{"formula": "InGa2", "sg": "I41/amd", "xc": "PBEsol", "density of states within about 0.4 eV of the Fermi level [states/eV per atom]": 0.426}
{"formula": "triclinic NbNi₄Ga", "sg": "P-1", "xc": "r2SCAN+rVV10", "remark": "doubtful: the average over energy may be far from the value at the Fermi level itself, and can even change the other way", "density of states within about 0.4 eV of the Fermi level [states/eV per atom]": 0.647}
{"formula": "monoclinic ordered NbSe₀.₇₅S₁.₂₅", "sg": "Cm", "xc": "LDA", "density of states within about 0.4 eV of the Fermi level [states/eV per atom]": 0.555}
{"formula": "orthorhombic InAlB₂Sb₂P₂", "sg": "Pmm2", "xc": "r2SCAN+SOC", "density of states within about 0.4 eV of the Fermi level [states/eV per atom]": 0.314}
{"formula": "monoclinic Nb₁₀SnPb", "sg": "C2/m", "xc": "r²SCAN", "density of states within about 0.4 eV of the Fermi level [states/eV per atom]": 0.781, "highest zone-centre vibration of the computed cell [cm⁻¹]": 241.2, "energy of mixing from Nb5Sn and Nb5Pb in the Cmmm structure [meV/atom]": 0.574}
{"formula": "MnHgS2", "sg": "P3m1", "xc": "PBEsol", "density of states within about 0.4 eV of the Fermi level [states/eV per atom]": 0.166, "spin polarisation near the Fermi level [%]": -46.94, "largest spin moment on one atom [μB]": 4.311}
{"formula": "Au2InO4", "sg": "I41/a", "case": "on the lattice of Cu2InO4", "xc": "PBEsol", "density of states within about 0.4 eV of the Fermi level [states/eV per atom]": 0.407}
{"formula": "orthorhombic Mn₂ZnGaGe₂", "sg": "Cmcm", "xc": "OFR2", "density of states within about 0.4 eV of the Fermi level [states/eV per atom]": 0.354, "spin polarisation near the Fermi level [%]": -17.38, "largest spin moment on one atom [μB]": 2.200}
{"formula": "Pt3S2O2Te2", "sg": "Cm", "xc": "r²SCAN", "density of states within about 0.4 eV of the Fermi level [states/eV per atom]": 0.137, "shear modulus (Hill average) [GPa]": 32.94, "Young's modulus (Hill average) [GPa]": 82.01, "highest zone-centre vibration of the computed cell [cm⁻¹]": 402.8, "Poisson's ratio (Hill average)": 0.245, "longitudinal speed of sound in a polycrystal [km/s]": 3.190}
{"formula": "Sc2Ge2Te7", "sg": "C2/m", "xc": "rSCAN", "density of states within about 0.4 eV of the Fermi level [states/eV per atom]": 0.440}
{"formula": "monoclinic Ga₄AlInN₄SbP", "sg": "Cm", "xc": "PBEsol", "density of states within about 0.4 eV of the Fermi level [states/eV per atom]": 0.192, "highest zone-centre vibration of the computed cell [cm⁻¹]": 638.5}
{"formula": "tetragonal Pd₂Ni₂GeSi", "sg": "P4mm", "xc": "PBEsol", "density of states within about 0.4 eV of the Fermi level [states/eV per atom]": 0.208, "highest zone-centre vibration of the computed cell [cm⁻¹]": 415.9}
{"formula": "ScInSe2", "sg": "Cm", "xc": "PBEsol", "density of states within about 0.4 eV of the Fermi level [states/eV per atom]": 0.151}
{"formula": "La3PS2", "sg": "C2/m", "xc": "PBEsol", "density of states within about 0.4 eV of the Fermi level [states/eV per atom]": 0.452, "highest zone-centre vibration of the computed cell [cm⁻¹]": 271.9}
{"formula": "monoclinic Hf₃Ti₆CN₂", "sg": "C2/m", "xc": "HSE06", "density of states within about 0.4 eV of the Fermi level [states/eV per atom]": 0.428}
{"formula": "SnGe3Te4", "sg": "P3m1", "experimental value": "SnGe3Te4 (alloy, R3m): shear modulus = 16.5 GPa (resonant ultrasound spectroscopy at room temperature), Young's modulus = 42.9 GPa (resonant ultrasound spectroscopy at room temperature)", "xc": "rVV10", "density of states within about 0.4 eV of the Fermi level [states/eV per atom]": 0.128, "shear modulus (Hill average) [GPa]": 9.45, "Young's modulus (Hill average) [GPa]": 24.60, "elastic constant C11 [GPa]": 45.92, "elastic constant C12 [GPa]": 17.24, "elastic constant C13 [GPa]": 9.91}